DFT-PBEsol gives hexagonal La2O3 in P-3m1 (-2.4% biaxial strain in the (0001) plane) a volume per atom of 15.7 Å³ per atom. Measurements on unstrained La2O3 (Ia-3) find a volume of 18.62 Å³/atom (diffraction).
DFT-PBEsol gives tetragonal CoNiGe$_2$ in P4/mmm a volume per atom of 12.2 Å³ per atom.
DFT-PBE predicts that delta-niobium dihydride has a volume per atom of 7.9 Å³ per atom. When it is measured, the volume is 7.92 Å³/atom (diffraction).
GFN1-xTB (tight binding) predicts that 3C-carborundum in F$\bar{4}$3m (uniaxially strained by +1.6% along [110]) has a volume per atom of 11.4 Å³ per atom. In the lab, unstrained SiC (F-43m) shows a volume of 10.35 Å³/atom (diffraction).